Simulation summary

According to hybrid DFT (HSE06), AlAsInSb in Pmm2, no. 25 (+3.6% uniaxial strain along [001]) has a calculated minimum vertical band gap of 0.573 eV.
At the PBE0@PBE level, AlAs3Ga5P3 in Pm, no. 6 shows a calculated minimum vertical band gap of 2.427 eV.
At the DFT-PBEsol level, Ga2GeMgN4 in Pmm2, no. 25 (-2% biaxial strain in the (001) plane) shows a calculated minimum vertical band gap of 1.003 eV.
According to hybrid DFT (HSE06), AlO7Si2Y in C2/m, no. 12 (on the lattice of YScSi2O7) has a calculated minimum vertical band gap of 5.858 eV.
According to HSE06@PBE, cassiterite (stannic oxide) has a calculated minimum vertical band gap of 2.749 eV. As measured, it has a band gap of 3.47 eV (298 K).
According to WC, gallium aluminum oxide (GaAlO3) in R3c, no. 161 has a calculated minimum vertical band gap of 3.669 eV. In the lab, GaAlO3 (alloy, R-3c) shows a band gap of 6.45 eV (film, XPS energy-loss onset).
At the DFT (LDA) level, ScYAl2O6 in P-3m1 (-0.8% biaxial strain in the (11-20) plane) shows a calculated minimum vertical band gap of 4.262 eV.
At the DFT (r2SCAN) level, NaLaZr2O6 in Fm-3m shows a calculated minimum vertical band gap of 3.220 eV.
At the GLLB-SC level, a freestanding sheet of MoSe2 (molybdenum diselenide) (on the lattice of MoS2) shows a calculated minimum vertical band gap of 2.514 eV.
According to DFT-PBE, K2TaNbO6 in P4/mmm has a calculated minimum vertical band gap of 2.071 eV.
At the WC level, zinc indium aluminum oxide (Zn2InAl3O8) in R-3m, no. 166 shows a calculated minimum vertical band gap of 2.923 eV.
According to GW (G0W0 from LDA), rhombohedral perovskite potassium niobium oxide has a calculated minimum vertical band gap of 4.734 eV.